Compound; Symmetry; Case; Theory; Remark; Result; measured
lithium manganese titanium fluoride (LiMnTiF6); P321; -; PBE+U; -; "lattice parameter along the a axis 8.848 Å; c-axis length 4.789 Å"; a = 8.753 Å
BAs; -; free-standing 2D crystal; PBE+D3(BJ); -; calculated E_gap 0.75 eV; -
Bi2O2S; I4/mmm; -; DFT-r2SCAN; -; calculated smallest valence-to-conduction band gap at the same k-point 1.942 eV; -
vanadium tantalum silicide (VTaSi4); C2/m; -; DFT-r2SCAN; -; average of the 10 shortest interatomic distances from the Ta site 2.668 Å; -
hexagonal Ge2Sb2Te5; P-3m1; -; rev-vdW-DF2; doubtful: the gap is so narrow that the bands may be inverted; harmonic mean of the directional hole effective masses 0.040 m₀; -
Be2Pb2As3P; R3m; -; PET-MAD-S 1.6 (machine-learned potential); -; enthalpy of formation 0.00 eV/atom; -
ordered Hg0.25Cd0.75S0.75Se0.25; P3m1; -; WC; -; cell volume per atom 26.0 Å3/atom; -
intermetallic SnAl4; I4/mmm; -; DFT-r2SCAN; -; calculated E_gap 0.00 eV; -
CsPbBr2I; P4/mmm; -; DFT-PBEsol; -; cell volume per atom 43.5 Å3/atom; -
BaCoSO; Cmcm; +2% biaxial strain in the (100) plane; DFT-PBE; -; "lattice parameter along the a axis 3.925 Å; b 12.95 Å; c-axis length 6.257 Å; mass per unit volume 5.104 g/cm3; average nearest-neighbor distance 2.281 Å; min. Ba–1NN distance 2.945 Å"; BaCoSO (Cmcm): a = 3.988, b = 12.755, c = 6.107 Å (X-ray powder diffraction, on the paper's own axes)
BaLaFeTiO6; F-43m; -; DFT-PBEsol; -; magnetic moment per atom 0.10 μB/atom; -
bismuth indium gallium oxide (BiIn2GaO6); R3; -; DFT (LDA); -; "mass per unit volume 8.203 g/cm3; average nearest-neighbor distance 2.055 Å; lattice parameter along the a axis 5.502 Å; c-axis length 14.00 Å; average of the 6 shortest interatomic distances from the Bi site 2.361 Å"; -
TiVO4; P-421m; -1% uniaxial strain along [110]; DFT-PBEsol; -; calculated E_gap 0.00 eV; -
SnZnSeTe; Pm; -; DFT-PBEsol; -; cell volume per atom 28.0 Å3/atom; -
titanium tin platinum sulfide (TiSn2PtS8); P2/m; under uniaxial strain of -2.25% in the [100] direction; PBE+D3(BJ); -; "electronic density of states near the Fermi level (within about 0.4 eV) 0.158 states/eV per atom; strain energy E_s 4.234 meV atom⁻¹; σ (uniaxial, tension positive) -2.796 GPa"; -
sodium titanium chloride (Na2TiCl6); Fm-3m; -; DFT-r2SCAN; doubtful: it includes the strain energy of another functional's geometry; enthalpy of formation -1.87 eV/atom; -